Calculated properties

1. Al1 C1 La3 (Pm3̄m, cubic): PBEsol density of states within about 0.2 eV of the Fermi level 0.804 states/eV per atom
2. ordered Mg₀.₆Zn₀.₄Se (I4̄m2, tetragonal), ε_[110] = +1%, uniaxial: optB88-vdW energy relative to the unstrained cell 0.317 meV/atom, uniaxial stress, positive in tension 0.353 GPa
3. Zn2CdHgS3Se (Pm): PBEsol hole mass (harmonic mean over directions) 0.209 m_e, shear modulus (Hill average) 22.64 GPa, Young's modulus (Hill average) 60.87 GPa, highest zone-centre vibration of the computed cell 313.4 cm⁻¹, energy of mixing from Cd3HgS3Se and Zn3HgS3Se in the Pm structure -5.224 meV/atom, Poisson's ratio (Hill average) 0.344
4. Pb4SeS2Te (Cmmm): LDA (remark: doubtful: the cell and its end members may not have kept one structure) energy of mixing from Pb4Se3Te and Pb4S3Te in the Cmmm structure 19.77 meV/atom
5. ordered Au₅Sn₀.₅Ge₀.₅ (P1̄, triclinic): HSE06 formation energy 0.0 eV per atom
6. ordered In₀.₄Ga₀.₂Al₀.₄N (R3m, rhombohedral), ε_[11̄00] = +1%, uniaxial: SevenNet-0 (machine-learned potential) volume 13 Å³ per atom
7. Ba2Ag2IBr5 (Cm): r²SCAN computed band gap 3.2 eV
8. ordered Mg₁.₅Zn₀.₅Au (Cmmm, orthorhombic): PBEsol lowest optical phonon at the zone centre (negative if imaginary) -26.77 cm⁻¹
9. ZrSe2Br2 (C2/m): HSE03+SOC computed band gap 1.8 eV
10. Ba4Pt (Pm-3m): r²SCAN volume 52 Å³ per atom
11. ordered Mg₀.₅Cd₀.₅SiP₂ (I4̄, tetragonal): r2SCAN+rVV10 electron effective mass 0.39 electron masses
12. SrIn2SnO6 (R3): SevenNet-l3i5 (machine-learned potential) formation energy -1.9 eV per atom
13. C1 Fe2 Ga2 Y1 (P4/mmm, tetragonal): LDA lowest optical phonon at the zone centre (negative if imaginary) 132.3 cm⁻¹
14. Au1 Na3 O1 (Pm3̄m, cubic), (001) in-plane biaxial strain of +2%: PBEsol+D3(BJ) computed band gap 1.0 eV
15. Ca3 O4 Zn1 (Pm3̄m, cubic): LDA volume 12 Å³ per atom
16. ScAuS2 (P3m1): PBEsol lowest optical phonon at the zone centre (negative if imaginary) -50.60 cm⁻¹
17. YCoSi (P4/nmm): PBEsol volume 17 Å³ per atom
18. Cs₂AgBiBr₆ double perovskite, under 4 GPa: PBEsol elastic constant C44 8.55 GPa, Poisson's ratio (Hill average) 0.360, longitudinal speed of sound in a polycrystal 3.434 km/s, transverse speed of sound in a polycrystal 1.608 km/s, elastic Debye temperature 170.9 K; vs experiment: Cs2AgBiBr6 (Fm-3m) at ambient pressure: C44 = 10.1 GPa (single crystal, 293 K, Brillouin light scattering)
19. P2 Se5 (Fdd2, orthorhombic): r²SCAN volume 35 Å³ per atom; vs experiment: P2 Se5 (P21/c): volume = 26.97 Å³/atom (295 K, diffraction)
20. Cd2 Mg1 S2 Te1 (P3m1, trigonal): GW (G0W0@PBE) computed smallest direct gap 0.791 eV
21. ordered In₀.₆Al₀.₄As₀.₂Sb₀.₈ (R3m, rhombohedral): SevenNet-l3i5 (machine-learned potential) (remark: without LO-TO splitting) highest zone-center phonon 318 cm⁻¹
22. Ag1 Ba1 P3 Si2 (P2₁/m, monoclinic): r²SCAN lowest optical phonon at the zone centre (negative if imaginary) 43.04 cm⁻¹, mean electronic relative permittivity 9.087, long-wavelength refractive index (mean over directions) 3.014
23. Ge1 H1 In1 Sr1 (P3m1, trigonal), lattice fixed to that of SrInSnH: evGW0@r2SCAN computed smallest direct gap 0.480 eV
24. ordered BaGa₀.₅Al₀.₅ (R3m, rhombohedral), (0001) in-plane biaxial strain of +3%: PBEsol (remark: doubtful) mean Fermi velocity 2.343 10⁵ m/s